[LAK] orthorhombic NiGe: calculated energy band gap = 0.00 eV
[PET-OMAD-S (machine-learned potential)] Sn2S3Se (space group Imm2): mean atomic volume = 23.7 Å^3/atom
[PBEsol] Li3N (space group Pm-3m), under uniaxial strain of +1% in the [001] direction: calculated energy band gap = 0.80 eV [experiment: unstrained Li3N (P6/mmm): band gap 2.2 eV (300 K)]
[HSE06] Ga2BiSbS4 (space group P2): mean atomic volume = 22.1 Å^3/atom
[r²SCAN-L] TiNb2Mn3 (space group P4/mmm): magnetic moment per atom = 0.06 μ_B/atom
[r2SCAN] CaNiSiGe2 (space group I4mm), on the lattice of CaPtSiGe2: mean density of states in a window of roughly ±0.2 eV centred on EF = 0.362 states/eV per atom, ħω_p (directional average) = 4.976 eV, ωp (basal plane) = 5.254 eV, ωp ∥ c = 4.367 eV, (ρλ)_avg over directions = 14.87 10⁻¹⁶ Ω m², (ρλ)_ab = 13.72 10⁻¹⁶ Ω m²
[HSE06] Rb2BeO2 (space group I4/mmm), constrained to the K2BeO2 lattice: calculated energy band gap = 4.45 eV
[PET-OMAD-S (machine-learned potential)] PbSi5 (space group C2/m), (001) in-plane biaxial strain of +2.4%, no out-of-plane cell relaxation: minimum optical phonon frequency ω_min at the Γ point (imaginary modes negative) = 43.11 cm^-1
[SevenNet-l3i5 (machine-learned potential)] Li4H2O2BrCl (space group Pm) (remark: without LO-TO splitting): maximum zone-center phonon frequency (no LO-TO splitting) = 3683 cm^-1
[PBEsol] ScZrMo4 (space group F-43m): minimum optical phonon frequency ω_min at the Γ point (imaginary modes negative) = 173.0 cm^-1, e-ph coupling constant = 0.396, mean free path of electrons at 300 K = 6.651 nm
[MS0] CaCuSi3 (space group I4mm), constrained to the CaPtSi3 lattice: mean density of states in a window of roughly ±0.2 eV centred on EF = 0.192 states/eV per atom
[r2SCAN] GaAl3N4 (space group P-4m2), (001) in-plane biaxial strain of -3.6%, no out-of-plane cell relaxation: mean distance to the closest neighbouring atom = 1.852 Å, shortest Al–neighbor distance in the first coordination shell = 1.842 Å, largest Al–ligand distance in the first coordination shell = 1.850 Å
[MACE-MPA-0 (machine-learned potential)] Pd2GeSi (space group Pmc21): compression modulus = 123 GPa
[WC] HfRuAl2 (space group F-43m) (remark: doubtful: the gap is so narrow that the bands may be crossed or inverted): calculated energy band gap = 0.06 eV
[r2SCAN] Ti2Ni2Cu2InAl (space group P-4m2): mean atomic volume = 13.6 Å^3/atom
[PET-OMat-S (machine-learned potential)] TaNbWMo (space group P4mm): single-crystal elastic constant C44 = 45.78 GPa, Poisson's ratio (Hill) = 0.378, longitudinal sound velocity vl (polycrystalline) = 4.744 km/s, transverse elastic wave velocity in the polycrystal = 2.101 km/s, Debye temperature from elastic wave velocities = 274.6 K
[r2SCAN] Pt4Ag (space group R-3m): mean density of states in a window of roughly ±0.2 eV centred on EF = 1.231 states/eV per atom
[PBE0] BaAu2O4 (space group I41/a), uniaxially strained by +2.4% along [001], zero transverse strain: calculated energy band gap = 3.67 eV
[PBEsol] HfPdGa2 (space group P4/mmm): intrinsic resistivity at 300 K = 19.7 μΩ·cm
[LDA] K2PBr5 (space group I4mm): formation enthalpy = -1.30 eV/atom
[GLLB-SC] BaZrN2 (space group I-42d): mh* (harmonic average over directions) = 1.035 m_0
[PBEsol] BaRhAl6 (space group P4/mmm): compression modulus = 78 GPa
[PET-OMat-S+D3(BJ) (machine-learned potential)] In3AlAs2Sb2 (space group Pmm2): formation enthalpy = -0.11 eV/atom
[PET-OMat-S (machine-learned potential)] vacancy-ordered double perovskite Cs2PtCl6 (space group Fm-3m), 3 GPa: mean atomic volume = 27.2 Å^3/atom [experiment: Cs2PtCl6 (Fm-3m) at ambient pressure: volume 29.41 Å³/atom (diffraction)]